DFT results

HSE gives Cs2LiCl3 (Cmcm) a theoretical least direct gap of 6.63 eV.
r²SCAN gives CuNbS2 (P-6m2) a density of 5.10 g/cm³, an energy above competing phases of 88 meV/atom and a cohesive energy of 4.98 eV/atom.
r²SCAN predicts that CsTaB2O6 (Amm2) has a density of 4.90 g/cm³ and a cohesive energy of 6.57 eV/atom.
r2SCAN+U predicts that K8Ni2Mo3O16 (P1) has a volume of 19.1 Å³ per atom.
r²SCAN gives NpTc2Si2 (I4/mmm) a formation energy of -0.57 eV per atom.
r²SCAN gives Lu2Mn2Si2C (C2/m) a density of 8.10 g/cm³, an energy above competing phases of -36 meV/atom, a cohesive energy of 5.22 eV/atom and a states at Fermi level of 0.43 per eV per atom.
GGA-PBE gives Ag2MnTeO6 (R-3) a density of 7.10 g/cm³, an energy above competing phases of 204 meV/atom and a cohesive energy of 3.72 eV/atom.
r²SCAN predicts that PbB2O4 (lead metaborate) (Pbcn) has a formation energy of -2.24 eV per atom. In the lab, PbB2O4 (phase not stated) shows a formation enthalpy of -2.3 eV/atom (polycrystal, 298 K, solution calorimetry).
GGA-PBE predicts that ReO (rhenium(II) oxide) (Pm-3m) has a density of 14.63 g/cm³, an energy above competing phases of 680 meV/atom, a cohesive energy of 5.92 eV/atom and a states at Fermi level of 0.85 per eV per atom.
r²SCAN gives LiMnTe2 (Pnnm) a net magnetic moment of 1.00 μB per atom.
r2SCAN+rVV10 predicts that YAcF6 (P2_1/m) has a net magnetic moment of 0.00 μB per atom.
HSE gives KSmO2 (R-3m) a volume of 17.1 Å³ per atom.
r2SCAN0 gives elpasolite K2NaScF6 a theoretical band gap of 10.55 eV.
r²SCAN gives Co2NbSn (I4/mmm) a volume of 14.4 Å³ per atom. When Co2NbSn (Fm-3m) is measured, the volume is 14.56 Å³/atom (diffraction).
r²SCAN predicts that GdCoIrSi2 (I-4m2) has a net magnetic moment of 0.00 μB per atom.
r2SCAN+rVV10 predicts that VWNF5 (P4cc) has a largest atomic moment of 1.89 μB, a magnetisation of 0.21 T, a size of the spin polarisation at Fermi level of 16 % and a lead of parallel spins over the best other order of 12 meV per magnetic atom.
HSE predicts that CaCO3 (calcium carbonate) (P6_322) has a theoretical band gap of 6.29 eV.
GGA-PBE predicts that CaIr2O6 (P-31m) has a largest atomic moment of 0.64 μB, a magnetisation of 0.00 T and a lead of parallel spins over the best other order of -16.3 meV per magnetic atom.
r²SCAN predicts that CaIr4Zn2Ge2 (I4/mmm) has a density of 12.57 g/cm³, an energy above competing phases of 38 meV/atom, a cohesive energy of 5.06 eV/atom and a states at Fermi level of 0.34 per eV per atom.
r²SCAN gives PbNi2F6 (R32) a formation energy of -2.31 eV per atom.
GGA-PBE predicts that MgSO4 (anhydrous magnesium sulfate) (I-4) has a net magnetic moment of 0.00 μB per atom.
r²SCAN gives NaTl2RhF6 (Fm-3m) a volume of 15.3 Å³ per atom. Experimentally, NaTl2RhF6 (Fm-3m) has a volume of 15.49 Å³/atom (diffraction).
GGA-PBE gives CuBeP (F-43m) a formation energy of -0.12 eV per atom.
GGA-PBE gives CsBaBi (P4/nmm) a volume of 56.5 Å³ per atom.